DFT results

PBE+D4 run on Sr₂AlSbO₆ (Fm3̄m), uniaxial strain ∥ [110]: +2.25% finished: hole effective mass (harmonic mean over directions) = 0.989 m₀, energy relative to the unstrained structure = 4.897 meV atom⁻¹, uniaxial normal stress (compression negative) = 5.653 GPa
SevenNet-l3i5 (machine-learned potential) run on SnSi₅C₆ (Cm), uniaxial strain ∥ [001]: -0.75% finished: energy relative to the unstrained structure = 0.771 meV atom⁻¹, uniaxial normal stress (compression negative) = -2.929 GPa
SevenNet-l3i5+D3(BJ) (machine-learned potential) run on Cd₃Hg₃SSe₅ (P3m1) finished: volume = 28.6 Å3/atom
PBEsol run on CaPtGa (Pnma), +1% uniaxial strain along [100] finished: volume = 19.5 Å3/atom; vs measured: unstrained CaPtGa (Pnma): volume = 20.14 Å³/atom (diffraction)